Q: What does r²SCAN give for LiSbTe2 [#166]?
A: The density is 5.557 g/cm³, the mean distance to the nearest neighbour is 3.051 Å, the lattice constant a is 4.325 Å, the lattice constant c is 21.24 Å and the mean distance from the Li site to its 6 nearest neighbours is 3.042 Å.

Q: What does HSE give for SnO2 (tin dioxide) [#12]?
A: The density is 5.979 g/cm³, the lattice constant a is 5.933 Å, the lattice constant c is 5.575 Å, the β of the conventional cell is 120.5 ° and the mean distance from the Sn site to its 6 nearest neighbours is 2.067 Å.
Experiment gives SnO2 (cassiterite, P42/mnm) a density of 6.992 g/cm³ (299 K, X-ray diffraction).

Task: estimate the r²SCAN result for LaLu3Se4F4 [#44].
Answer: density 7.946 g/cm³, mean distance to the nearest neighbour 2.503 Å, lattice constant a 3.994 Å, lattice constant b 16.00 Å, lattice constant c 6.904 Å and mean distance from the Se site to its 12 nearest neighbours 3.052 Å

Q: What does r²SCAN give for WRu2Zn [#123]?
A: The density is 13.28 g/cm³, the mean distance to the nearest neighbour is 2.636 Å, the lattice constant a is 3.068 Å, the lattice constant c is 5.996 Å and the mean distance from the Zn site to its 8 nearest neighbours is 2.639 Å.

Q: What does r²SCAN give for CaBeSi [#216]?
A: The density is 2.068 g/cm³, the mean distance to the nearest neighbour is 2.720 Å, the lattice constant a is 6.282 Å and the mean distance from the Be site to its 4 nearest neighbours is 2.720 Å.

Q: What does r²SCAN give for V2CuC [#166]?
A: The density is 6.503 g/cm³, the mean distance to the nearest neighbour is 2.158 Å, the lattice constant a is 2.865 Å, the lattice constant c is 19.12 Å and the mean distance from the Cu site to its 12 nearest neighbours is 2.760 Å.

Task: estimate the r²SCAN result for CaMgSi3 [#31].
Answer: density 2.189 g/cm³, mean distance to the nearest neighbour 2.534 Å, lattice constant a 4.148 Å, lattice constant b 8.119 Å, lattice constant c 6.697 Å and mean distance from the Si site to its first shell of neighbours 2.397 Å

Task: estimate the r²SCAN result for InNbO4 (indium niobate) [#18].
Answer: density 6.190 g/cm³, mean distance to the nearest neighbour 2.002 Å, lattice constant a 4.812 Å, lattice constant b 5.168 Å, lattice constant c 5.861 Å and mean distance from the In site to its 6 nearest neighbours 2.184 Å

Task: estimate the r²SCAN result for cubic perovskite BaNbO3 [#221].
Answer: density 6.705 g/cm³, mean distance to the nearest neighbour 2.220 Å, lattice constant a 4.100 Å and mean distance from the Ba site to its 12 nearest neighbours 2.899 Å
Experimentally, it has a = 4.039 Å (diffraction).

Q: What does r²SCAN give for Pb2SSe [I-42d]?
A: The density is 5.747 g/cm³, the mean distance to the nearest neighbour is 2.884 Å, the lattice constant a is 6.724 Å, the lattice constant c is 13.43 Å and the mean distance from the Pb site to its 4 nearest neighbours is 2.911 Å.

Q: What does r²SCAN give for Ba2Ga4Se3STe4 [#6]?
A: The density is 4.836 g/cm³, the mean distance to the nearest neighbour is 2.601 Å, the lattice constant a is 6.554 Å, the lattice constant b is 11.74 Å, the lattice constant c is 6.765 Å and the β of the conventional cell is 118.4 °.

Task: estimate the r²SCAN result for Ga3Al5As4P4 [#160].
Answer: density 3.685 g/cm³, mean distance to the nearest neighbour 2.397 Å, lattice constant a 3.940 Å, lattice constant c 77.18 Å and mean distance from the P site to its 4 nearest neighbours 2.391 Å